Simulation summary

1. monoclinic ordered CuInSe0.5S1.5 [C2, #5]: PBEsol polycrystalline shear wave velocity 2.237 km/s, θD^el 268.9 K
2. tetragonal Ba2Pd4ZnAs3 [P-4m2, #115]: r2SCAN density of states N(E) averaged over approximately EF ± 0.4 eV 0.468 states/eV per atom
3. EuTiO3Cl, (100)-cut slab, roughly 9 angstroms thick: HSE06 largest on-site spin moment 5.929 Bohr magnetons
4. trigonal CsK2Br3 [P-3m1, #164], selenium dopant on a bromine site (next to 6 K), site fraction 1/12: PBEsol calculated largest gap near EF 2.979 eV, calculated E_LUMO − E_HOMO 0.226 eV
5. Cu4I3Cl [P-43m]: SevenNet-0 (machine-learned potential) frequency of the highest optical mode at Γ in the computed cell 170.1 cm-1, ΔH_mix relative to CuI (F-43m) and CuCl (F-43m) 13.45 meV atom⁻¹
6. hexagonal YH3O3, (0001) surface plane, 7.0 Å thick layer: SCAN conduction band minimum below the vacuum level 1.12 eV
7. trigonal PbGeTeO6 [P312, #149], (11-20) surface plane, 5.1 Å thick layer: SevenNet-0 (machine-learned potential) surface energy σ 0.64 J/m2
8. orthorhombic Au8In2Ge [Immm, #71], (001) surface plane, 11.8 Å thick layer: r2SCAN avg. NN distance rNN 2.701 Å, z_max − z_min of the slab's atomic positions 10.51 Å, smallest interatomic separation 2.594 Å
9. tetragonal RhCu2Al3 [P4/mmm, #123], (110) surface plane, 10.7 Å thick layer: PBEsol surface energy σ 1.31 J/m2
10. cubic Ni2GeO4 [Fd-3m, #227], rhodium dopant on a nickel site, site fraction 1/8: vdW-DF (remark: doubtful: it includes the strain energy of another functional's geometry) substitutional energy 1.68 eV
11. rhombohedral Mo6Ni7 [R-3m, #166], (10-11) surface plane, 4.0 Å thick layer: r2SCAN vacuum work function 4.37 eV
12. In2Ga3AsSb4 [Imm2]: PET-OMAD-S (machine-learned potential) atomic volume 29.6 Å3/atom
13. Sc2In2Al2GaN7 [Cm]: r2SCAN hole effective mass mh* harmonically averaged over directions 0.978 m0
14. AgGaP2Se6 [P-31c], Ge substituting for Ga, 1 in 4: rev-vdW-DF2 substitutional energy 0.87 eV
15. monoclinic Au5Ga2Ge2 [C2/m, #12]: PBEsol density of states N(E) averaged over approximately EF ± 0.2 eV 0.368 states/eV per atom
16. triclinic Cs2Hg3Ge2S8 [P-1, #2], (001) surface plane, 8.5 Å thick layer: TM conduction band minimum below the vacuum level 3.56 eV
17. orthorhombic MgGeN2, arsenic dopant on a magnesium site, 12.5% As-doped: B3LYP calculated largest gap near EF 1.799 eV, calculated E_LUMO − E_HOMO 1.799 eV, net spin magnetisation per cell 1 Bohr magnetons, largest on-site spin moment 0.253 Bohr magnetons [measured: MgGeN2 (Pna21): band gap = 4.28 eV (film, optical transmittance)]
18. Sn4OF6 [P212121]: PBEsol atomic volume 19.4 Å3/atom
19. hexagonal BaSi2 [P6/mmm, #191], neutral zinc at an interstitial site, calculated in a cell of 36 atoms: HSE06 density of states N(E) averaged over approximately EF ± 0.4 eV 0.430 states/eV per atom
20. orthorhombic Pt4Sn [Imma, #74], (001) surface plane, 22.0 Å thick layer: PBEsol density of states N(E) averaged over approximately EF ± 0.2 eV 0.789 states/eV per atom
21. AgInTe2 [I-42d], Cd substituting for Ag, 1 in 8: r2SCAN substitutional energy 0.25 eV
22. monoclinic Pb5SnTe6 [C2/m, #12]: BEEF-vdW hole effective mass mh* harmonically averaged over directions 0.121 m0
23. hexagonal MoNiCu [P-6m2, #187], (11-20) surface plane, 10.2 Å thick layer: HISS calculated band gap Eg 0.00 eV
24. orthorhombic SrCa2Te3 [Immm, #71], (001) surface plane, 6.8 Å thick layer: LDA (VWN) (remark: doubtful: it includes the strain energy of another functional's geometry) surface energy σ 0.83 J/m2